Simulation summary

Q: What does DFT (LDA) give for Al2PAs [P-4m2] (at 1 GPa)?
A: The volume is 21.1 Å^3/atom.

Task: estimate the r2SCAN+D3(BJ) result for NbTe3Se8 [C2/m].
Answer: volume 26.7 Å^3/atom

Q: What does DFT-PBEsol give for BaAg2Ga [R-3m]?
A: The N(E) within ~0.2 eV of EF is 0.562 states/eV per atom, the mean carrier speed at the Fermi energy is 5.575 10⁵ m/s, the GH is 18.50 GPa, the VRH-averaged elastic modulus E is 48.90 GPa, the elastic tensor component C11 is 93.40 GPa and the elastic tensor component C12 is 39.68 GPa.

Q: What does BEEF-vdW give for YHf2Rh3 [P4/mmm]?
A: The bulk modulus B0 is 138 GPa.

Q: What does optB88-vdW give for platinum(IV) selenide [R-3m] (at p = 2 GPa)?
A: The N(E) within ~0.2 eV of EF is 0.094 states/eV per atom.

Task: estimate the DFT-HSE06 result for ordered Sn0.25Si0.75O2 [P-4].
Answer: volume 16.6 Å^3/atom

Q: What does DFT-r2SCAN give for RuAl2 [Fddd]?
A: The aggregate shear-wave velocity VS is 4.303 km s⁻¹ and the Debye temperature from elastic constants is 593.4 K.
In experiments on it, the Debye temperature is 520 K (orthorhombic TiSi2 type, ceramic, from elastic constants, ultrasonic pulse echo).

Q: What does optB86b-vdW give for beryllium dihydride [I-42d] (uniaxial strain ∥ [100]: -2.4%)?
A: The E_strained − E_unstrained is 1.029 meV/atom and the uniaxial tensile stress (negative in compression) is -1.403 GPa.

Q: What does DFT-HSE06 give for CrSn4 [Im-3m]?
A: The N(E) within ~0.2 eV of EF is 0.400 states/eV per atom, the spin polarisation in the vicinity of the Fermi level is 39.76 %, the GH is 27.25 GPa, the VRH-averaged elastic modulus E is 69.27 GPa, the elastic tensor component C11 is 87.80 GPa and the elastic tensor component C12 is 31.68 GPa.

Q: What does DFT (LDA) give for Fe2CoPd2Ni [P4mm]?
A: The net magnetic moment μ is 1.47 Bohr magnetons per atom.

Q: What does AM05 give for Ag2In3 [P-3m1]?
A: The enthalpy of formation is 0.01 eV/atom.

Q: What does DFT-HSE06 give for Rb3Cu2I5 [Immm]?
A: The ω_max(Γ) of the simulation cell is 158.3 cm^-1.